compound	space group	system	theory	result	lab value
scheelite-type PbWO4	I41/a	(001) surface, 8.9 Å film	PET-OMat-S (machine-learned potential)	specific surface energy 0.25 J/m^2	-
CuCrS2	R3m, rhombohedral	(11-20) slab, 6.9 Å film	r²SCAN	calculated bandgap 0.17 eV	CuCrS2 (R3m): band gap 0.83 eV (nanostructure, UV-vis-NIR absorption)
CsI3	Pnma, orthorhombic	(001) slab, 10.1 Å film	HSE06@PBE	calculated E_g^dir 2.773 eV	bulk CsI3 (Pnma): band gap 1.79 eV (single crystal)
ordered InTe0.25Se0.5S0.25	P3m1, trigonal	neutral indium-site vacancy (VIn) (site 2 of 4), 32-atom cell, from the pure elements	PBE+D3(BJ)	energy of formation 2.63 eV	-
cubic Laves phase LuAl2	Fd-3m, cubic	-	r²SCAN	a-axis length 7.705 Å	a = 7.744 Å (powder XRD)
zincblende InAs	-	(110) slab, 4.3 Å film	GGA-PBE	CBM depth below vacuum 3.43 eV	electron affinity 4.9 eV (single crystal, (110) face, photoelectric threshold minus gap)
GaNbO4	C2/m, monoclinic	-	CHGNet 0.3.0 (machine-learned potential)	V/N 13.0 Å³/atom	GaNbO4 (C2): volume 12.59 Å³/atom (diffraction)
zinc-blende SiGe	F-43m	(110) surface, 3.9 Å film, hydrogen-capped	HSE06@PBE	calculated E_g^dir 2.862 eV	-